crystal; space group; system; theory; remark; result; experiment
Pb4HfZrSn2O12; Amm2; -; DFT-PBE; -; atomic volume 14.5 Å^3/atom; -
Al; Fm-3m; -; DFT (LDA); doubtful: the k-mesh, or the interpolation on it, may be too coarse; DOS near EF (about ±0.4 eV) 0.406 states/eV per atom; -
CdZn3O4; Pm; -; DFT-r2SCAN; -; hole effective mass (harmonic mean over directions) 0.444 m0; -
(100) TeSe5 surface; C2; d_slab = 21.0 Å; DFT-PBEsol; -; specific surface energy 0.36 J/m^2; -
(001) orthorhombic chromium monoboride surface; -; d_slab = 7.3 Å; WC; doubtful; electron work function 4.55 eV; CrB (Cmcm): work function = 3.03 eV (298 K)
InGaSe2; -; Pb at the In position (Pb_In) in a sheet, 1-in-8 replacement; DFT-PBEsol; -; substitution energy 1.28 eV; -
(100) D023 zirconium trialuminide surface; I4/mmm; d_slab = 6.0 Å; DFT-PBEsol; -; specific surface energy 1.89 J/m^2; -
InGa3Al2Sb6; P3m1; Hg at the Al position (Hg_Al) (site 1 of 2), dopant: Hg, 25%; DFT-PBEsol; -; calculated occupied-unoccupied gap 0.000 eV; -
SiGe; Ama2; (010) surface, 11.1 Å film, hydrogen-capped; HSE06@PBE; -; valence band maximum below the vacuum level 5.09 eV; -
Ta2Nb13C6N9; Cm; far pair; PET-OMAD-S (machine-learned potential); -; defect–defect interaction energy (negative if attractive) -0.018 eV; -
(11-20) Pb2SnS2Se surface; P3m1; d_slab = 6.4 Å; DFT-PBE; -; specific surface energy 0.38 J/m^2; -
ZrSn3S8; R-3m; Se substituting for S (next to 3 Sn), 1 in 16; BLYP; -; "calculated max. energy gap near EF 0.609 eV; calculated occupied-unoccupied gap 0.609 eV"; -
γ-phosphorus(V) nitride; Imm2; -; DFT-PBEsol; -; "lattice parameter along the a axis 2.618 Å; unit-cell parameter b 12.91 Å; c 4.410 Å; density ρ 3.630 g/cm^3; average nearest-neighbor distance 1.667 Å; avg. distance from P to its 4 NNs 1.697 Å"; a = 2.613, b = 12.872, c = 4.4 Å (diffraction, on the paper's own axes), density = 3.65 g/cm³ (γ)
Sr2CaReS6; I4/m; -; PET-OMat-S (machine-learned potential); -; highest Gamma-point phonon wavenumber of the calculated cell 390.2 cm-1; -
Cd4SSe2Te; Pm; neutral Cd vacancy (site 3 of 4), 32-atom cell, from the pure elements; MACE-MPA-0+D3(BJ) (machine-learned potential); -; ΔEf 1.86 eV; -
Ba2ZrSnO6; Fm-3m; -; HSE06@PBE; -; "calculated max. energy gap near EF 6.062 eV; calculated occupied-unoccupied gap 6.062 eV"; BaZr0.5Sn0.5O3 (alloy, Pm-3m): band gap = 4.2 eV (UV-vis diffuse reflectance at room temperature)
PbSi2Ge3; I-4m2; -; PET-OMAD-S (machine-learned potential); -; C44 31.21 GPa; -
chalcopyrite silver indium disulfide; -; neutral S vacancy (V_S), 32 atoms/cell; DFT-PBEsol; -; "mean outward relaxation of the nearest neighbours around the defect 0.130 Å; largest host-atom relaxation distance 0.745 Å"; -
A15 Mo3Si; Pm-3n; -; DFT-PBEsol; -; DOS near EF (about ±0.4 eV) 0.481 states/eV per atom; -
(010) titanium monosilicide surface; Cmmm; d_slab = 12.5 Å; DFT-PBE; -; DOS near EF (about ±0.2 eV) 0.686 states/eV per atom; -
(001) anti-PbCl2-type dicesium selenide surface; -; d_slab = 21.4 Å; DFT-PBEsol; -; CBM depth below vacuum 1.19 eV; -
PbSiGeC; I2_12_12_1; -; rSCAN; doubtful: it includes the strain energy of another functional's geometry; E_form 0.57 eV/atom; -
NaAgH2F4; C2/m; -; HSEsol; -; calculated minimum direct energy gap 4.446 eV; -
(010) Ge2N2O surface; Cmc2_1; d_slab = 5.8 Å; HSE06@PBE; -; CBM depth below vacuum 4.67 eV; -